DFT results

## vacancy-ordered double perovskite cesium hexachlorostannate(IV), (111) facet, d_slab = 11.9 Å
HSE06@PBE results
calculated band gap: 4.20 eV
lab value: bulk Cs2SnCl6 (cubic vacancy-ordered perovskite, Fm-3m): optical gap 4.4 eV (powder, optical absorption)

## ordered InScSe₁.₅Te₁.₅ (Imm2, No. 44)
PET-OMat-S (machine-learned potential) results
highest zone-centre vibration of the computed cell: 244.8 cm⁻¹